Simulation summary

| Crystal | Symmetry | Theory | Remark | Result | measured |
|---|---|---|---|---|---|
| SnCdTl$_{2}$Te$_{4}$ | I$\bar{4}$2m | r2SCAN+rVV10 | - | volume 32.8 Å³/atom | volume = 32.02 Å³/atom (175 K, diffraction) |
| VMnK$_{2}$O$_{4}$ | I$\bar{4}$ | r2SCAN | - | formation energy -2.19 eV/atom | - |
| SnPd$_{2}$Sb | P$\bar{6}$m2 | the RPA on formation and cohesion (on PBEsol's orbitals) | from white Sn | formation energy by the RPA -0.52 eV per atom | - |
| NiScO3 | R3 | r2SCAN | - | magnetic moment 0.20 μB/atom | - |
| CsFePdF6 | Imma | r2SCAN+U | - | density 4.49 g/cm³; energy above competing phases -4 meV/atom | CsFePdF6 (cubic, Fd-3m): density = 4.51 g/cm³ (X-ray) |
| Cs2InGaBr6 | Fm-3m | rev-vdW-DF2 | - | density 4.42 g/cm³; energy above competing phases 36 meV/atom | - |
| Al$_{2}$Sr$_{2}$O$_{5}$ | Ima2 | r2SCAN | - | density 4.59 g/cm³; cohesive energy 5.99 eV/atom | - |
| Sr7PdZn | C2/m | r2SCAN | - | volume 44.4 Å³/atom | - |
| CrAlCu$_{2}$O$_{4}$ | P$\bar{3}$m1 | r2SCAN+U | - | magnetic moment 0.00 μB/atom | - |
| FeRbO$_{2}$ | Pna2$_{1}$ | r2SCAN+U+rVV10 | - | magnetic moment 0.00 μB/atom | - |
| Ni$_{4}$Ca$_{3}$Si$_{11}$ | Amm2 | r2SCAN | - | volume 15.8 Å³/atom | - |
| C36 Ni$_{2}$Mg | P6$_{3}$/mmc | r2SCAN | - | volume 12.8 Å³/atom | volume = 13.29 Å³/atom (diffraction) |